Simulation summary

CaH2PbO2Br2 in Cm by MACE-MPA-0 (machine-learned potential) (remark: without LO-TO splitting) => top optical phonon 3641 cm-1
Ag2InMg2, slab cut parallel to the (100) plane, ~8 Å thick, indexed on the ordered crystal's axes, outermost Ag replaced by Cu by DFT (PBEsol) => mean distance to the nearest neighbour 2.673 Å, height between the outermost atoms 6.209 Å, distance from a replaced site to the nearest atom of the rest of the film 2.646 Å
monoclinic HgPbSe4Sn2 in P2/m by HSE06 hybrid DFT => density of states within about 0.4 eV of the Fermi level 0.190 states/eV per atom
Sc3PdAl3Si2 in P-62m, (10-10) surface, 11.4 Å film by WC => work function 3.0 eV
β-BiCsS2, (001) face, 10.8-Å-thick slab by PBEsol+D3(BJ) (remark: doubtful: it includes the strain energy of another functional's geometry) => surface energy 0.4 J/m2
monoclinic Au2Ge4Y3 in C2/m, (010) face, 8.7-Å-thick slab by TM => work function 3.7 eV
triclinic Cs4S3Se2Te in P1 by MACE-MPA-0 (machine-learned potential) => shear modulus (Hill average) 4.92 GPa, Young's modulus (Hill average) 12.94 GPa, highest zone-centre vibration of the computed cell 347.7 cm⁻¹, energy of mixing from Cs2SeS2 and Cs2SeTe2 in the Cmc21 structure 7.453 meV/atom, Poisson's ratio (Hill average) 0.316, longitudinal speed of sound in a polycrystal 2.206 km/s
orthorhombic Au5Hf in Cmmm, (010) face, 6.0-Å-thick slab by HISS => work function 5.0 eV
Fr2Zn2Te3 in C2/m, (010) surface, 11.2 Å film by mBEEF (remark: doubtful: the cell's symmetry or starting geometry may have kept it from a lower structure) => electron affinity 2.5 eV
orthorhombic InPdSr in Pnma, (001) face, 16.9-Å-thick slab by vdW-DF-cx => density of states within about 0.2 eV of the Fermi level 0.579 states/eV per atom
monoclinic Cl6MgMnRb in C2, (100) face, 13.0-Å-thick slab by HSE06 hybrid DFT => largest spin moment on one atom 3.851 μB
tetragonal Ge2SeTe in P4/mmm by PBE0-1/3 (remark: doubtful: it includes the strain energy of another functional's geometry) => energy of mixing from GeTe and GeSe in the Fm-3m structure 18.95 meV/atom
La2S2Po in P-3m1, Bi substituting for Po, 1 in 6 by HSE06 hybrid DFT (remark: doubtful: a hybrid seldom loses a moment, so this one has probably kept a false state from its start) => computed widest gap near the Fermi level 1.721 eV, computed gap between filled and empty levels 0.000 eV, net spin moment of the cell 0.000 μB, largest spin moment on one atom 0.000 μB
hexagonal GeNbPd in P-62m, neutral Ge vacancy (next to 6 Nb and 3 Pd), periodic cell with 27 atoms by r2SCAN meta-GGA => density of states within about 0.4 eV of the Fermi level 0.657 states/eV per atom
rhombohedral Al4AuCaGe2 in R-3m, neutral Ge-on-Au antisite, 32-atom cell, μ_i = μ_i(pure element) by DFT (PBEsol) => defect formation energy 1.9 eV
1T-S2Sn, neutral S-on-Sn antisite, periodic cell with 27 atoms by HSEsol => computed widest gap near the Fermi level 2.378 eV, computed gap between filled and empty levels 2.378 eV; vs lab value: undoped S2Sn (2H polytype, hexagonal layered, P-3m1): band gap = 2.25 eV (single crystal, 300 K, FTIR optical absorption)
orthorhombic BiO3V in Pnma by HSE12 => computed band gap 2.6 eV
orthorhombic GeSi in Fmmm, (010) face, 14.3-Å-thick slab passivated with hydrogen by HSEsol => electron affinity 3.7 eV
thortveitite-type O7Si2Y2 by DFT-LDA => computed widest gap near the Fermi level 4.687 eV, computed gap between filled and empty levels 4.687 eV
orthorhombic Au2Mg8Pd in Immm, (001) face, 12.5-Å-thick slab by DFT (PBEsol) => work function 3.9 eV
AuCu2 in I4/mmm, (110) surface, 10.8 Å film by HISS+SOC => density of states within about 0.2 eV of the Fermi level 0.232 states/eV per atom
cubic AlIrPdZr in F-43m by PET-OMat-S (machine-learned potential) => shear modulus (Hill average) 11.26 GPa, Young's modulus (Hill average) 33.06 GPa, elastic constant C11 175.8 GPa, elastic constant C12 169.8 GPa, elastic constant C44 24.88 GPa, Poisson's ratio (Hill average) 0.468
tetragonal Ba8La in I4/mmm, (100) face, 19.0-Å-thick slab by r2SCAN meta-GGA => density of states within about 0.2 eV of the Fermi level 1.947 states/eV per atom
monoclinic Ga2S3Se2 in Cm by HSE06 hybrid DFT (remark: doubtful: two programs disagree under PBEsol) => mean distance to the nearest neighbour 2.323 Å